Formula	Space group	System	measured	Functional	Valence band maximum below the vacuum level [eV]
Mg2ZnSTe2	P3m1	(11-20) surface, 6.5 Å film	-	PBE	5.66
trirutile ZnSb2O6(100) surface	-	9.4 Å thick layer	-	rev-vdW-DF2	8.41
In2GaP3	I-4m2	(100) surface, 4.0 Å film	-	HSE06@PBE	5.76
Pb2SeTe	R-3m	(11-20) surface, 8.8 Å film	-	PBE	4.64
trigonal In2NP(11-20) surface	P3m1	7.8 Å thick layer	-	LAK	5.55
rhombohedral AuInTe2(11-20) surface	R3m	4.6 Å thick layer	-	PBE	5.35
tetragonal NaC(110) surface	I4_1/acd	12.0 Å thick layer	-	HSE06@PBE	5.86
orthorhombic In2Ga3N2As3(100) surface	Imm2	7.8 Å thick layer	-	LDA	4.87
monoclinic AlBN2(010) surface	Cm	6.8 Å thick layer	-	PBEsol	4.65
Al2TeSe	R3m	sheet, 3 layers	-	LDA	5.19
delta-GaSe	P6_3mc	2D sheet, 2-layer	GaSe (P-6m2): ionisation energy 5.4 eV (ultraviolet photoemission in ultrahigh vacuum)	PBE+D3	5.44
orthorhombic Au2O3(010) surface	Fdd2	6.4 Å thick layer	-	PBE	6.48
rhombohedral InAlPAs(11-20) surface	R3m	4.1 Å thick layer	-	RPBE	5.46
rhombohedral ordered Sn0.25Ge0.75(11-20) surface	R3m	hydrogen-terminated film, 8.3 Å thick	-	PBE+D3	4.54
wurtzite GaP(11-20) surface	P6_3mc	7.8 Å thick layer	GaP (F-43m): ionisation energy 6.01 eV	HSE06@PBE	5.98
ZnO	-	(10-10) slab, thickness ≈ 11 Å, Mg substituted for the outermost Zn	-	optB88-vdW	5.27